According to LDA, HfIr3 [Pm-3m] has a volume of 14.9 Å³ per atom. When HfIr3 (Pm-3m) is measured, the volume is 15.23 Å³/atom (diffraction).
At the MACE-MPA-0 (machine-learned potential) level, rock-salt ScAs [Fm-3m] (+1.2% biaxial strain in the (001) plane) shows a volume of 21.1 Å³ per atom. Experimentally, unstrained ScAs (Fm-3m) has a volume of 20.39 Å³/atom (diffraction).
According to PBEsol, rock salt LaS [Fm-3m] has a volume of 24.5 Å³ per atom. As measured, it has a volume of 24.24 Å³/atom (diffraction).
At the PBEsol level, chalcopyrite LiGaTe2 [I-42d] shows a volume of 29.4 Å³ per atom.
At the LDA level, Cu [Fm-3m] shows a volume of 10.9 Å³ per atom. When it is measured, the volume is 11.81 Å³/atom (diffraction).
According to PBE, rock-salt TiN [Fm-3m] (+3.6% uniaxial strain along [001]) has a volume of 9.8 Å³ per atom. When unstrained TiN (Fm-3m) is measured, the volume is 9.49 Å³/atom (diffraction).
At the r2SCAN level, 2H-AgGaO2 shows a volume of 12.0 Å³ per atom. Experiment gives AgGaO2 (Pna21) a volume of 13.59 Å³/atom (293 K, diffraction).
At the PBEsol level, cubic perovskite CsHgF3 shows a volume of 19.2 Å³ per atom. In the lab, CsHgF3 (Pm-3m) shows a volume of 19.09 Å³/atom (diffraction).
At the PET-OMAD-S (machine-learned potential) level, roquesite (CuInS2) shows a volume of 20.8 Å³ per atom. When it is measured, the volume is 21.04 Å³/atom (diffraction).
At the PBEsol level, YPd2Si2 [I4/mmm] shows a volume of 16.6 Å³ per atom.
According to PET-MAD-S 1.6 (machine-learned potential), anti-CdI2-type Ta2C has a volume of 13.8 Å³ per atom. Measurements on it find a volume of 13.77 Å³/atom (293 K, diffraction).
At the PBEsol level, hexagonal close-packed Ti shows a volume of 16.7 Å³ per atom. Experimentally, it has a volume of 17.64 Å³/atom (diffraction).
According to PET-MAD-S 1.6 (machine-learned potential), MgZn2O3 [I-4m2] has a volume of 11.8 Å³ per atom.
At the rev-vdW-DF2 level, CsCl-type RhIn [Pm-3m] shows a volume of 16.6 Å³ per atom. Measurements on it find a volume of 16.32 Å³/atom (diffraction).
At the LDA level, BeTe [F-43m] (at 1.5 GPa) shows a volume of 21.0 Å³ per atom.
At the r2SCAN level, Na3LiCl4 [Pm-3m] shows a volume of 20.7 Å³ per atom.
At the PET-OMAD-S (machine-learned potential) level, chalcopyrite MgGeP2 shows a volume of 21.9 Å³ per atom.
According to PBE+D3, Cd2SSe [P-4m2] has a volume of 26.6 Å³ per atom.
According to MACE-MPA-0 (machine-learned potential), zinc-blende AlAs [F-43m] (-0.75% biaxial strain in the (001) plane) has a volume of 23.2 Å³ per atom. As measured, unstrained AlAs (F-43m) has a volume of 22.67 Å³/atom (diffraction).
At the PBE level, zinc-blende CdSe [F-43m] (-0.5% biaxial strain in the (001) plane) shows a volume of 29.3 Å³ per atom. Experimentally, unstrained CdSe (P63mc) has a volume of 28.05 Å³/atom (diffraction).
At the PBEsol level, cubic Na3SbSe4 [I-43m] (+1% biaxial strain in the (001) plane) shows a volume of 25.6 Å³ per atom. Experiment gives unstrained Na3SbSe4 (I-43m) a volume of 26.38 Å³/atom (diffraction).
According to PBEsol, hexagonal WC (+0.75% biaxial strain in the (10-10) plane) has a volume of 10.4 Å³ per atom. Experiment gives unstrained WC (P-6m2) a volume of 10.32 Å³/atom (diffraction).
At the PBEsol level, chalcopyrite AgGaS2 shows a volume of 20.9 Å³ per atom. Experiment gives it a volume of 21.15 Å³/atom (diffraction).
At the PBEsol level, LaPb3 [Pm-3m] shows a volume of 29.1 Å³ per atom. When it is measured, the volume is 29.52 Å³/atom (diffraction).